DFT results

intermetallic Fe5Ni (P4/mmm) | GGA-PBEsol (remark: not the ground state; without LO-TO splitting) | top zone-centre optical mode 336 1/cm
In2Al3P4Sb (Cm) | MACE-MPA-0 (machine-learned potential) (remark: without LO-TO splitting) | top zone-centre optical mode 409 1/cm
rubidium zinc gallium bromide RbZnGaBr6 (P312) | r²SCAN (remark: without LO-TO splitting) | top zone-centre optical mode 212 1/cm
3R-WS2 | HSE06+D3 (remark: without LO-TO splitting) | top zone-centre optical mode 457 1/cm; vs measured: WS2 (P63/mmc): highest zone-centre phonon 438 cm⁻¹ (at 300 K, by infrared reflectance, on a pressed pellet)
N1 P1 Sc2 (P4/mmm), at 1.5 GPa | rVV10 (remark: without LO-TO splitting) | top zone-centre optical mode 440 1/cm
As1 Co4 La2 P3 (Amm2) | r²SCAN (remark: without LO-TO splitting) | top zone-centre optical mode 379 1/cm
platinum germanide Pt5Ge (C2/m) | GGA-PBEsol (remark: without LO-TO splitting) | top zone-centre optical mode 240 1/cm
BeCd2Te3 (P3m1) | GGA-PBEsol (remark: without LO-TO splitting) | top zone-centre optical mode 471 1/cm